| Formula | Space group | Method | Average volume per atom [Å³/atom] | lab value |
|---|---|---|---|---|
| RbMgScN₂ | P4̄m2 | MACE-MPA-0 (machine-learned potential) | 21 | - |
| Li₃PSeS₃ | Aem2 | MACE-MPA-0+D3(BJ) (machine-learned potential) | 19 | - |
| half-Heusler ErNiSb | F-43m | MACE-MPA-0 (machine-learned potential) | 21 | volume 20.55 Å³/atom (diffraction) |
| beta-CoGa | - | SevenNet-0 (machine-learned potential) | 12 | volume 11.92 Å³/atom (diffraction) |